First-principles data

When chalcopyrite copper gallium sulfide (I-42d) is calculated with PBE+D3(BJ), the calculated largest gap near E_F is 0.775 eV and the calculated energy gap between occupied and unoccupied states is 0.775 eV. As measured, CuGaS2 (I-42d) has a band gap of 2.48 eV (chalcopyrite, polycrystal, 300 K, direct, photoacoustic spectroscopy).

When Y2TaNbO8 (P2) is calculated with TPSS, the calculated largest gap near E_F is 3.670 eV and the calculated energy gap between occupied and unoccupied states is 3.670 eV.

When a neutral niobium self-interstitial (Nb_i) in Nb2ScYO8 (P2) (24-atom cell) is calculated with DFT-HSE06, the calculated largest gap near E_F is 2.482 eV, the calculated energy gap between occupied and unoccupied states is 1.132 eV, the net spin magnetisation per cell is 1 μB and the highest spin magnetic moment among all atomic sites is 0.304 μB.

We ran DFT-r2SCAN on silica (SiO2) (Ima2) and found that its calculated largest gap near E_F is 6.454 eV and its calculated energy gap between occupied and unoccupied states is 6.454 eV. When SiO2 (quartz, P3121) is measured, the band gap is 9.3 eV (single crystal, 298 K, indirect).

When Zn3Mg2O5 (R3m) is calculated with PBE+D3, the calculated largest gap near E_F is 1.385 eV and the calculated energy gap between occupied and unoccupied states is 1.385 eV. As measured, Zn0.6Mg0.4O (alloy, wurtzite, P63mc) has an optical gap of 4.35 eV (film, 298 K, approximate, excitonic absorption edge, barrier layers, optical transmittance).

When epsilon-gallium telluride is calculated with PBE0, the calculated largest gap near E_F is 1.718 eV and the calculated energy gap between occupied and unoccupied states is 1.718 eV. In experiments on GaTe (C2/m), the band gap is 1.66 eV (298 K).

We ran revPBE+D3(BJ) on a neutral In interstitial in In2SeS (P-3m1) (32-atom cell) and found that its calculated largest gap near E_F is 0.450 eV and its calculated energy gap between occupied and unoccupied states is 0.000 eV.

We ran PBE+U on TiHfSrPbO6 (Pmm2) and found that its calculated largest gap near E_F is 2.791 eV and its calculated energy gap between occupied and unoccupied states is 2.791 eV.

We ran HSE03 on a neutral indium-on-manganese antisite (In_Mn) in spinel In2MnO4 (28-atom cell) (remark: doubtful: the moment doesn't fit the electron count, so bands are partly filled on this k-mesh) and found that its calculated largest gap near E_F is 1.122 eV, its calculated energy gap between occupied and unoccupied states is 0.000 eV, its net spin magnetisation per cell is 5.5 μB and its highest spin magnetic moment among all atomic sites is 4.530 μB.

We ran DFT-HSE06 on a neutral S-on-Se antisite in MgCdSSe (Pmm2) (32-atom cell) and found that its calculated largest gap near E_F is 2.697 eV and its calculated energy gap between occupied and unoccupied states is 2.697 eV.

We ran HSE06@PBE on AlCs3O3 (P21/c) and found that its calculated largest gap near E_F is 4.179 eV and its calculated energy gap between occupied and unoccupied states is 4.179 eV.

We ran DFT-PBE on a neutral germanium vacancy defect (Vac_Ge) in SnGeO4 (Pmn21) (24-atom cell) and found that its calculated largest gap near E_F is 0.959 eV and its calculated energy gap between occupied and unoccupied states is 0.000 eV.

When a silicon substitutional on gallium (Si_Ga) (site 1 of 2) in defect chalcopyrite zinc thiogallate (I-4) (1 in 10) is calculated with WC, the calculated largest gap near E_F is 2.171 eV and the calculated energy gap between occupied and unoccupied states is 0.000 eV.

When cotunnite-type calcium hydride (Pnma) is calculated with DFT-r2SCAN, the calculated largest gap near E_F is 3.534 eV and the calculated energy gap between occupied and unoccupied states is 3.534 eV.

When a sulfur substitutional on nitrogen (S_N) in B1 aluminum nitride (1 in 16) is calculated with DFT-PBE, the calculated largest gap near E_F is 3.237 eV and the calculated energy gap between occupied and unoccupied states is 0.000 eV. Measurements on undoped AlN (P63mc) find a band gap of 6.1 eV.

We ran HSE06@PBE on a neutral sulfur vacancy defect (Vac_S) in Ga2SeS (P-6m2) (32-atom cell) and found that its calculated largest gap near E_F is 0.780 eV and its calculated energy gap between occupied and unoccupied states is 0.780 eV.

When a neutral phosphorus vacancy defect (Vac_P) (next to 3 Ag and 6 Ca) in Ag3Ca3AsP2 (P3) (27-atom cell) is calculated with DFT-HSE06 (remark: doubtful: the step to a band edge, which was taken from another method's bands, may not hold here), the calculated largest gap near E_F is 0.298 eV and the calculated energy gap between occupied and unoccupied states is 0.298 eV.

When Zr2SnBaO6 (Pmm2) is calculated with DFT-PBEsol, the calculated largest gap near E_F is 2.779 eV and the calculated energy gap between occupied and unoccupied states is 2.779 eV.

When a neutral sulfur vacancy defect (Vac_S) in β-potassium bismuth sulfide (28-atom cell) is calculated with r2SCAN+rVV10, the calculated largest gap near E_F is 1.330 eV and the calculated energy gap between occupied and unoccupied states is 1.330 eV. Experimentally, undoped KBiS2 (R-3m) has a band gap of 1.55 eV (powder, diffuse reflectance).

We ran DFT-HSE06 on an isolated sheet of Sn3PbO4 and found that its calculated largest gap near E_F is 3.637 eV and its calculated energy gap between occupied and unoccupied states is 3.637 eV.

When In6Se5S (Cm) is calculated with PBE+D3(BJ), the calculated largest gap near E_F is 0.386 eV and the calculated energy gap between occupied and unoccupied states is 0.386 eV.

We ran LAK on an aluminum substitutional on cadmium (Al_Cd) in cadmium chromium sulfide (CdCr2S4) (I41/amd) (1 in 4) (remark: doubtful: the moment doesn't fit the electron count, so bands are partly filled on this k-mesh) and found that its calculated largest gap near E_F is 1.459 eV and its calculated energy gap between occupied and unoccupied states is 0.000 eV. Experiment gives undoped CdCr2S4 (spinel, Fd-3m) an optical gap of 1.6 eV (300 K, approximate).

We ran LAK on K2NaAlF6 (Fm-3m) and found that its calculated largest gap near E_F is 8.089 eV and its calculated energy gap between occupied and unoccupied states is 8.089 eV.

When Si substituting for P (site 1 of 2) in SnP2O6 (R3) (25% Si) is calculated with HSE06@PBE (remark: doubtful), the calculated largest gap near E_F is 1.533 eV.